Task: estimate the PBEsol+SOC result for MnFeB (P4/mbm, #127) (m/n superlattice, m = 1, n = 1).
Answer: density of states within about 0.4 eV of the Fermi level 1.011 states/eV per atom, largest spin moment on one atom 1.160 μB and largest orbital moment on one atom, in size 0.024 μB

Task: estimate the PBEsol result for TiNbIr₂SiGe (P6̄m2, #187) (m/n superlattice, m = 2, n = 2).
Answer: shear modulus (Hill average) 96.21 GPa, Young's modulus (Hill average) 253.9 GPa, elastic constant C11 416.7 GPa, elastic constant C12 248.9 GPa, elastic constant C13 102.6 GPa and elastic constant C33 396.7 GPa

Q: What does BLYP+D3(BJ) give for CaCdP (C2/m, #12)?
A: The volume is 23 Å³ per atom.

Task: estimate the PBEsol+DMFT result for TaNb₂WGa₂ (P4mm, #99) (m/n superlattice, m = 1, n = 1).
Answer: largest lasting moment of a d shell in the paramagnet 0.103 μB, largest instantaneous moment of a d shell 1.726 μB and mass enhancement of the quasiparticles 1.056

Task: estimate the TPSS result for Cr₁₀SnGe (Cmmm, #65) (m/n superlattice, m = 1, n = 1).
Answer: density of states within about 0.4 eV of the Fermi level 0.701 states/eV per atom

Q: What does r2SCAN+D3(BJ) give for NbSeSH (R3m, #160) (m/n superlattice, m = 2, n = 2)?
A: The energy of formation is -1.0 eV per atom.

Task: estimate the r2SCAN+SOC result for CaLaGa₄ (F4̄3m, #216).
Answer: volume 21 Å³ per atom

Q: What does PBEsol give for RbAlS₂ (Ama2, #40)?
A: The energy of formation is -1.3 eV per atom.

Task: estimate the HSE06 result for Cs2BaSrSb2 (Pccm) (1 + 1 superlattice).
Answer: density 3.989 g/cm³, mean distance to the nearest neighbour 3.532 Å, lattice constant a 8.323 Å, lattice constant b 8.887 Å, lattice constant c 8.265 Å and mean distance from Sr to its 4 nearest neighbours 3.350 Å

Q: What does SCAN+rVV10 give for AuSF (C2/m, #12)?
A: The density of states within about 0.4 eV of the Fermi level is 0.515 states/eV per atom.

In experiments on SnS2 (P63mc), the band gap is 2.22 eV (4-layer polytype, optical absorption).
Task: estimate the rev-vdW-DF2 result for 4H-SnS₂.
Answer: calculated band gap 1.0 eV

Task: estimate the r2SCAN+SOC result for Cr (Im3̄m, #229).
Answer: density of states within about 0.4 eV of the Fermi level 0.679 states/eV per atom

Task: estimate the GFN1-xTB (tight binding) result for In3P2As (I-4m2).
Answer: volume 27 Å³ per atom

Q: What does LDA give for an isolated sheet of Pb₂Bi₂S₅ (bilayer, one layer rotated by 180°, S over deeper-lying S)?
A: The ionization potential is 6.2 eV.

Q: What does r2SCAN give for Hf₂B (R3̄m, #166)?
A: The volume is 16 Å³ per atom.

Q: What does PET-OMat-S (machine-learned potential) give for Nb₂Co (I4/mcm, #140)?
A: The energy of formation is -0.2 eV per atom.

Q: What does MACE-MPA-0 (machine-learned potential) give for V6MoFe (Pm-3)?
A: The energy of formation is 0.0 eV per atom.

Q: What does r2SCAN give for InCrFCl2 (P4/mmm)?
A: The energy of formation is -1.6 eV per atom.

Task: estimate the PET-OMAD-S+D3(BJ) (machine-learned potential) result for SrCaMo₂O₈ (I4̄, #82) (m/n superlattice, m = 1, n = 1).
Answer: bulk modulus 81 GPa

Task: estimate the PET-MAD-S 1.6 (machine-learned potential) result for NbVRu4Zn2 (P4/mmm) (1 + 1 superlattice).
Answer: elastic constant C44 63.99 GPa, Poisson's ratio (Hill average) 0.316, longitudinal speed of sound in a polycrystal 5.534 km/s, transverse speed of sound in a polycrystal 2.872 km/s and elastic Debye temperature 397.3 K

Q: What does MS1 give for Zr₂FeZn (P4/mmm, #123)?
A: The density of states within about 0.4 eV of the Fermi level is 0.639 states/eV per atom, the spin polarisation near the Fermi level is 13.25 % and the largest spin moment on one atom is 1.461 μB.

Task: estimate the HSE06+BSE result for RbCuC₂ (P4₂/mmc, #131).
Answer: median energy of the optical transitions 4.090 eV

Task: estimate the PBEsol result for MgAs₂ (I4₁22, #98).
Answer: hole mass (harmonic mean over directions) 0.243 m_e, shear modulus (Hill average) 16.35 GPa, Young's modulus (Hill average) 43.31 GPa, elastic constant C11 46.40 GPa, elastic constant C12 37.32 GPa and elastic constant C13 31.54 GPa

Q: What does PBEsol give for IrCd₂Sn₂ (P4/nbm, #125) (m/n superlattice, m = 2, n = 2)?
A: The volume is 23 Å³ per atom.